revPBE run on beta-Ga2O3 (space group C2/m), (100) surface, 6.0 Å film finished: valence band maximum below the vacuum level = 6.88 eV
PBE+D3(BJ) run on gallium(II) sulfide (GaS) (space group P6̄m2), 2D sheet, 4L finished: valence band maximum below the vacuum level = 5.67 eV [measured: GaS (P63/mmc): ionisation energy = 6.5 eV (ultraviolet photoemission in ultrahigh vacuum)]
HSE06@PBE run on W2Se3Te (space group Pmc21), sheet, 1 layer (remark: doubtful) finished: valence band maximum below the vacuum level = 5.30 eV
PBE run on SnPbSeTe (space group R3m), (112̄0)-oriented surface, 6.6 Å thick film finished: valence band maximum below the vacuum level = 4.31 eV
PBEsol run on trigonal lithium niobate, (112̄0)-oriented surface, 5.1 Å thick film finished: valence band maximum below the vacuum level = 6.36 eV
HSE06@PBE run on orthorhombic BaI2 (space group Pnma), (001) surface, 16.3 Å film finished: valence band maximum below the vacuum level = 6.57 eV
LDA run on Al₃BAs₄ (space group R3m), (112̄0)-oriented surface, 9.6 Å thick film finished: valence band maximum below the vacuum level = 5.20 eV
PBEsol run on LiAlO2 (space group P41212), (001) surface, 9.4 Å film finished: valence band maximum below the vacuum level = 6.36 eV
PBEsol run on ordered GaP₀.₄As₀.₆ (space group Imm2), (100)-oriented surface, 5.9 Å thick film finished: valence band maximum below the vacuum level = 5.15 eV
revPBE run on lead iodide (PbI₂), 2D sheet finished: valence band maximum below the vacuum level = 6.38 eV
PBEsol run on Li2ClF (space group P4/mmm), (110) surface, 11.9 Å film (remark: doubtful: the cells may differ in a second way, such as a distortion that only some of them made, so their differences needn't come from the stated change) finished: valence band maximum below the vacuum level = 7.47 eV
PBEsol+D3 run on AlInO₃ (space group P6₃/mmc), (101̄0)-oriented surface, 11.3 Å thick film finished: valence band maximum below the vacuum level = 5.71 eV
PBEsol run on In₅P₃Bi₂ (space group I4̄m2), (100)-oriented surface, 4.4 Å thick film finished: valence band maximum below the vacuum level = 4.36 eV
LDA+U run on zinc-blende ZnSe, (110)-oriented surface, 12.2 Å thick film finished: valence band maximum below the vacuum level = 6.06 eV [measured: ionisation energy = 6.82 eV ((110) face, photothreshold)]
HSE06@PBE run on ordered Ba₀.₅Sr₀.₅F₂ (space group Pmn2₁), (100)-oriented surface, 6.0 Å thick film finished: valence band maximum below the vacuum level = 8.96 eV
r2SCAN run on galena (lead sulfide), (110)-oriented surface, 8.5 Å thick film finished: valence band maximum below the vacuum level = 4.83 eV [measured: PbS (Fm-3m): ionisation energy = 5 eV (photoemission threshold)]